Calculated properties

compound; space group; expt.; method; result
zinc-blende beryllium polonide; F-43m; -; DFT (r2SCAN); electronic permittivity by r2SCAN 8.37
rhombohedral lanthanum formate (La(HCO2)3); R3m; -; r2SCAN+rVV10; net magnetic moment 0.00 μB/atom
rock-salt yttrium arsenide; Fm-3m; volume 24.21 Å³/atom (diffraction); PBEsol, at 300 K with vibrations; volume at 300 K with vibrations by PBEsol 23.97 Å³ per atom
Y2SiBr; R-3m; -; DFT (r2SCAN); net magnetic moment 0.00 μB/atom
monoclinic Li4SrGe2O7; Cc; -; DFT (r2SCAN); "density 3.84 g/cm³; energy above competing phases 28 meV/atom; cohesive energy 4.83 eV/atom"
cubic Ce3SnC (cerium tin carbide); Pm-3m; -; r2SCAN+rVV10; net magnetic moment 0.53 μB/atom
high cristobalite (silica); -; -; DFT (r2SCAN); net magnetic moment 0.00 μB/atom
monoclinic Th2Re2Si2C; C2/m; -; DFT (r2SCAN); net magnetic moment 0.00 μB/atom
rhombohedral zinc orthotellurate (Zn3TeO6); R3; -; evGW0; calculated band gap 3.81 eV
beta-cadmium indium selenide; I-4; -; r2SCAN+rVV10, averaged at 300 K; mean hole mass 0.78 mₑ
monoclinic LiZn2BO4; Pc; -; G₀W₀@r2SCAN; "least direct gap by G0W0 from r2SCAN 5.64 eV; excess of the least direct gap over the band gap by G0W0 from r2SCAN 0.00 eV"
Lu2IrPd; Amm2; -; DFT (r2SCAN); net magnetic moment 0.00 μB/atom